Calculated properties

Ca2FeH6 (Fm-3m) by r2SCAN with spin–orbit coupling -> VB spin splitting 0.00 meV, valence-band spin-splitting coefficient α 0.00 eV Å, conduction-electron spin splitting 0.00 meV, conduction-band spin-splitting coefficient α 0.00 eV Å
BaFe2Al9 (P6/mmm) by r²SCAN -> logarithmic volume derivative of the magnetic moment 2.74, bulk modulus under hydrostatic loading 79.0 GPa [lab value: bulk modulus 75 GPa (295 K, synchrotron powder XRD to 7 GPa)]
CoNiB (Fdd2) by r²SCAN -> Co 3d PDOS at E_F (states/eV/Co atom) 0.81, Ni 3d PDOS at E_F (states/eV/Ni atom) 0.75, B 2p PDOS at E_F (states/eV/B atom) 0.10
HfNbNi6 (P-6m2) by r²SCAN -> heat of formation -0.37 eV per atom
CrNbN (P4/nmm) by r²SCAN -> average atomic basin volume of chromium from Bader analysis 12.2 Å³, average atomic basin volume of niobium from Bader analysis 11.7 Å³, average atomic basin volume of nitrogen from Bader analysis 10.0 Å³
K3LiZn2H8 (P-3m1) by r²SCAN -> energy above the ground-state hull 4 meV per atom, cohesive energy (E_coh) 2.15 eV per atom, density 2.18 g/cm3
La2FeAgN (P4/mmm) by r²SCAN -> logarithmic volume derivative of the magnetic moment 0.87, bulk modulus under hydrostatic loading 85.3 GPa
Cs2Ce(PO4)2 (P-3m1) by r2SCAN shifted to the HSE06 gap -> real part of the refractive index at 589 nm with the electric field perpendicular to c 1.75, refractive index at 589 nm for light polarized along c 1.73
TaW3 (Immm) by r²SCAN (remark: metallic, and in good metals electrons carry most of the heat) -> Wiedemann–Franz estimate of κ_e at T = 300 K 170 W/m-K, K/μ 2.22, longitudinal speed of sound 5.00 km s⁻¹, S-wave velocity V_S 2.65 km s⁻¹, Debye-averaged speed of sound 2.96 km s⁻¹, θ_D 348 K, amorphous limit of the lattice thermal conductivity 0.89 W/m-K
Sr2AgO3 (Immm) by r²SCAN -> ε_2 at 0.5 eV excluding the intraband (Drude) term 0.00, ε_2 at 0.75 eV excluding the intraband (Drude) term 0.00, ε_2 at 1 eV excluding the intraband (Drude) term 0.00, ε_2 at 1.25 eV excluding the intraband (Drude) term 0.00, ε_2 at 1.5 eV excluding the intraband (Drude) term 0.00, ε_2 at 2 eV excluding the intraband (Drude) term 0.05
TlAgTeCl6 (P312) by r2SCAN shifted to the HSE06 gap with spin–orbit coupling -> real part of the refractive index at 589 nm with the electric field perpendicular to c 2.27, refractive index at 589 nm for light polarized along c 2.23
Tl2NpBr6 (P-31m) by r2SCAN+rVV10 -> volume 38.7 Å³ per atom